DFT results

compound, space group, case, theory, remark, volume per atom [Å^3/atom], expt.
TaNb2CN2, Immm, +3% biaxial strain in the (001) plane, DFT-PBEsol, -, 11, -
In2AlN3, Cmc21, -, DFT-PBE, -, 14, -
Ba2SrHf3O9, P4/mmm, -, MACE-MPA-0 (machine-learned potential), -, 15, -
Sr2TiRuO6, I4/m, biaxially strained by +1% in the (001) plane, DFT-PBE, -, 12, -
GaAlN2, R3m, +1% biaxial strain in the (0001) plane, PET-MAD-S 1.6 (machine-learned potential), -, 11, -
La2CoIn5Ga5, I-4m2, biaxially strained by +1% in the (100) plane, DFT (r2SCAN), -, 23, -
CeB6, Pm-3m, -0.5% uniaxial deformation along [111], PBEsol+D3(BJ), -, 10, "unstrained CeB6 (Pm-3m): volume 10.12 Å³/atom (165 K, diffraction)"
TiVO4, Cmmm, +1% biaxial strain in the (001) plane, MACE-MPA-0 (machine-learned potential), -, 11, -
ZnInGaO4, R3m, -, SevenNet-l3i5+D3(BJ) (machine-learned potential), -, 12, -
In4O4TeSe, Cmmm, -, DFT (r2SCAN), -, 17, -
antiperovskite Mn3GaC, Pm-3m, -, DFT (r2SCAN), doubtful, 13, volume 11.83 Å³/atom (diffraction)
InGaAl2O6, Cm, biaxially strained by -1% in the (010) plane, SevenNet-0 (machine-learned potential), -, 11, -
AlBNAs, P-6m2, -, PBE+D3, -, 16, -
MnFeTe2, P-3m1, -0.5% biaxial strain in the (0001) plane, DFT-PBEsol, -, 19, -
HgSO4, Pmn21, -, DFT-PBE, -, 14, volume 12.59 Å³/atom (diffraction)
TaTi3N4, Pmm2, -, SevenNet-0 (machine-learned potential), -, 10, -